Computed values

Sr4CdHgP2As2 [Pm] was studied in GGA-PBEsol (remark: without LO-TO splitting), where its highest Γ-point phonon frequency equals 325 cm-1. Within HSE06 hybrid DFT, HfCrSi$_{2}$C$_{4}$ [P3m1] (lattice parameters set to HfTaSi$_{2}$C$_{4}$ values) (remark: without LO-TO splitting) is found to have a highest Γ-point phonon frequency of 772 cm-1. YSc$_{5}$N$_{6}$ [P$\bar{3}$m1] was studied in GGA-PBEsol (remark: without LO-TO splitting), where its highest Γ-point phonon frequency equals 631 cm-1. Within r2SCAN meta-GGA, AuFe$_{2}$Zn [P4/mmm] (remark: without LO-TO splitting) is found to have a highest Γ-point phonon frequency of 238 cm-1. Within HSE06 hybrid DFT, CoPtB$_{2}$ [Amm2] (remark: without LO-TO splitting) is found to have a highest Γ-point phonon frequency of 688 cm-1. Ba$_{2}$SiGe [Amm2] was studied in MACE-MPA-0 (machine-learned potential) (remark: without LO-TO splitting), where its highest Γ-point phonon frequency equals 223 cm-1. ScInN$_{2}$ [I4$_{1}$/amd] (at 5 GPa) was studied in r2SCAN meta-GGA (remark: without LO-TO splitting), where its highest Γ-point phonon frequency equals 539 cm-1. Within MEAM (force field), Pd$_{4}$Ni [I4/mmm] (remark: without LO-TO splitting) is found to have a highest Γ-point phonon frequency of 227 cm-1. Within GGA-PBEsol, RbScS2 [P63/mmc] (remark: without LO-TO splitting) is found to have a highest Γ-point phonon frequency of 362 cm-1. Within r²SCAN+D3(BJ), Pt2S3Te [P3m1] (+3% biaxial strain in the (0001) plane) (remark: without LO-TO splitting) is found to have a highest Γ-point phonon frequency of 315 cm-1. GeBiTe$_{2}$Se [C2] (+1% (001) biaxial strain) was studied in r²SCAN+D3(BJ) (remark: without LO-TO splitting), where its highest Γ-point phonon frequency equals 300 cm-1. Within r2SCAN meta-GGA, Au$_{3}$N [Pm$\bar{3}$m] (remark: without LO-TO splitting) is found to have a highest Γ-point phonon frequency of 440 cm-1. Within HSE06 hybrid DFT, Mg2Si [Fm-3m] (+2.4% uniaxial strain along [001]) (remark: without LO-TO splitting) is found to have a highest Γ-point phonon frequency of 274 cm-1. When unstrained Mg2Si (Fm-3m) is measured, the highest zone-centre phonon is 266.9 cm⁻¹ (300 K, infrared-active TO mode). CaIn2Se4 [Fd-3m] was studied in PET-OMat-S (machine-learned potential) (remark: without LO-TO splitting), where its highest Γ-point phonon frequency equals 212 cm-1. Within r2SCAN meta-GGA, Ta$_{4}$Nb$_{3}$ [P6/mmm] (-2.4% (0001) biaxial strain) (remark: without LO-TO splitting) is found to have a highest Γ-point phonon frequency of 350 cm-1. Within r2SCAN meta-GGA, Sr$_{2}$GeO$_{4}$ [I4/mmm] ((001) in-plane biaxial strain of +2%, no out-of-plane cell relaxation) (remark: without LO-TO splitting) is found to have a highest Γ-point phonon frequency of 565 cm-1. rhombohedral Bi$_{2}$Te$_{3}$ [R$\bar{3}$m] (uniaxially strained by +3% along [11$\bar{2}$0], zero transverse strain) was studied in SevenNet-l3i5+D3(BJ) (machine-learned potential) (remark: without LO-TO splitting), where its highest Γ-point phonon frequency equals 134 cm-1. When unstrained Bi2Te3 (tetradymite, R-3m) is measured, the highest zone-centre phonon is 134 cm⁻¹ (Raman spectroscopy). Within r2SCAN meta-GGA, HgMn$_{3}$S$_{2}$Te$_{2}$ [R3m] (remark: not the ground state; without LO-TO splitting) is found to have a highest Γ-point phonon frequency of 306 cm-1. W5Nb3 [P-4m2] was studied in PET-MAD-S 1.6 (machine-learned potential) (remark: without LO-TO splitting), where its highest Γ-point phonon frequency equals 267 cm-1. Rb$_{2}$HOBr [P2$_{1}$/m] (-0.5% axial strain in the [001] direction) was studied in GGA-PBEsol (remark: without LO-TO splitting), where its highest Γ-point phonon frequency equals 3641 cm-1. Cu3Au2Sn [C2/m] (-3% biaxial strain in the (010) plane) was studied in GGA-PBEsol (remark: without LO-TO splitting), where its highest Γ-point phonon frequency equals 192 cm-1. Within r2SCAN meta-GGA, K$_{2}$NaH$_{2}$F [Cm] (+2.4% (001) biaxial strain) (remark: without LO-TO splitting) is found to have a highest Γ-point phonon frequency of 909 cm-1. Within MEAM (force field), MoPt2-type VPt2 [Immm] (+2% biaxial strain in the (001) plane) (remark: without LO-TO splitting) is found to have a highest Γ-point phonon frequency of 361 cm-1. SrCuGe [I4$_{1}$md] was studied in PET-MAD-S 1.6 (machine-learned potential) (remark: without LO-TO splitting), where its highest Γ-point phonon frequency equals 194 cm-1.